Calculated properties

## chalcopyrite AgGaS2 [I-42d], (110) surface, 10.2 Å film
r²SCAN+D4 results
calculated min. direct gap: 2.184 eV
expt.: bulk AgGaS2 (chalcopyrite, I-42d): band gap = 2.75 eV

## TaNb3C3 [R3m], neutral Ta vacancy, under +1.5% of biaxial strain in the (0001) plane (on the ordered crystal's own axes), 28-atom cell, from the pure elements
r2SCAN results
ΔE_f: 4.56 eV

## MgO [P42/mnm], Fe-on-Mg substitution, 1/16 substitution
LDA results
net spin magnetic moment per cell: 4.074 Bohr magnetons
maximum atom-resolved spin moment: 3.440 Bohr magnetons

## MgCdTe2(11-20) surface [P3m1], t_film = 4.6 Å
PBEsol results
valence band maximum below the vacuum level: 5.82 eV

## Pd4S [P-421c], O substituting for S, 1 in 8
PBEsol results
density of states within about 0.4 eV of the Fermi energy: 0.626 states/eV per atom

## GaAl2(001) surface [C2/m], t_film = 18.8 Å
revPBE+D3(BJ) results
density of states within about 0.2 eV of the Fermi energy: 0.449 states/eV per atom

## W3Se5S, sheet
LDA results
remark: doubtful: it includes the strain energy of another functional's geometry
ΔE_mix vs. isostructural 2D WSe2 and 2D WS2: -0.278 meV/atom

## CrB-type NiB
PBEsol results
unit-cell parameter a: 2.891 angstrom
unit cell dimension b: 7.312 angstrom
unit-cell parameter c: 2.969 angstrom
density ρ: 7.356 g/cc
average distance from each atom to its closest neighbor: 1.936 angstrom
shortest interatomic distance d_min: 1.788 angstrom
expt.: a = 2.925, b = 7.396, c = 2.966 Å (diffraction, on the paper's own axes), density = 7.13 g/cm³ (CrB type)

## Cd5S2Se2Te(100) surface [I-4m2], t_film = 6.5 Å
r2SCAN results
electron affinity: 3.96 eV

## ScRh3B [Pm-3m], neutral Rh-on-Sc antisite, cell size N_atoms = 40
PBE results
remark: doubtful
density of states within about 0.4 eV of the Fermi energy: 0.791 states/eV per atom

## Co3NiHfZrSi4 [P2]
PBEsol results
formation enthalpy: -0.86 eV atom⁻¹

## CoSb3 [Im-3], neutral Co vacancy, 32-atom cell, Sb-rich
SevenNet-l3i5 (machine-learned potential) results
ΔE_f: 0.63 eV

## KNbO3 [Amm2], neutral O vacancy (6-fold site), 30-atom cell, from the pure elements
PBE results
ΔE_f: 5.10 eV

## GaAl2P3 [P3m1], (11-20) surface, 5.8 Å film
PBE results
valence band maximum below the vacuum level: 5.58 eV

## MgCdZnO3 [P3m1]
HSE06@PBE results
calculated max. energy gap near E_F: 1.909 eV
calculated energy gap between occupied and unoccupied states: 1.909 eV

## InGaN2 [P-4m2], Pb-on-In substitution, -0.5% biaxial strain in the (001) plane (indexed on the ordered cell), 1 in 8
r²SCAN+rVV10 results
calculated energy gap between occupied and unoccupied states: 0.000 eV

## Al5P3As2 [Imm2]
rSCAN results
remark: doubtful: it includes the strain energy of another functional's geometry
formation enthalpy: -0.71 eV atom⁻¹

## ZrO2, (101) film, ≈15 Å thick, O → S substitution at the outermost O sites
HSE06@PBE results
calculated band gap E_g: 3.54 eV

## CdCl2 [R-3m]
SCAN results
remark: doubtful
hole effective mass (harmonic mean over directions): 1.297 m₀

## GeSi2 [P3m1], As substituting for Si (next to 4 Si), 1 in 36
r²SCAN+rVV10 results
substitution energy E_sub: 0.51 eV

## FePtNi [P3m1]
EAM (force field) results
frequency of the lowest Γ-point optical mode (negative values denote imaginary frequencies): 74.34 1/cm

## RhNiAs [P4/nmm]
r2SCAN results
density of states within about 0.2 eV of the Fermi energy: 0.148 states/eV per atom

## Ge2C3Si3 [P3m1]
PBE results
formation enthalpy: 0.22 eV atom⁻¹

## W2Mo2S7Se [Pm], sheet, 2-layer slab
PBE+D3(BJ) results
cleaving energy: 0.57 J/m^2